crystal  space group  system  measured  method  remark  result
GaSc4N5  Imm2  -  -  DFT (PBEsol)  without LO-TO splitting  highest zone-center phonon 648 cm-1
WVN2  P-6  -  -  DFT (PBEsol)  -  bulk modulus 381 GPa
wurtzite MgTe  P63mc  at a pressure of 4 GPa  -  r2SCAN meta-GGA  without LO-TO splitting  highest zone-center phonon 294 cm-1
CuPbAsO4  P-1  -  -  DFT (PBEsol)  -  volume 15 Å³/atom
InTe  R3m  -3% isotropic strain within the (0001) plane  unstrained InTe (Fm-3m): volume 29.22 Å³/atom (diffraction)  rev-vdW-DF2  -  volume 35 Å³/atom
ZrTe2  R-3m  uniaxial [11-20] strain of -2.4%  -  rVV10  without LO-TO splitting  highest zone-center phonon 203 cm-1
Ti2AlCu  P4/mmm  -  -  DFT (PBEsol)  -  density of states within about 0.2 eV of the Fermi level 1.146 states/eV per atom; mean Fermi velocity 3.034 10⁵ m/s
MoO3  P63  under biaxial strain of +2.4% in the (10-10) plane, other dimensions fixed  MoO3 (orthorhombic alpha-MoO3, Pnma): smallest direct gap 3.2 eV (nanostructure, diffuse reflectance spectroscopy)  B1WC  -  calculated smallest direct gap 3.859 eV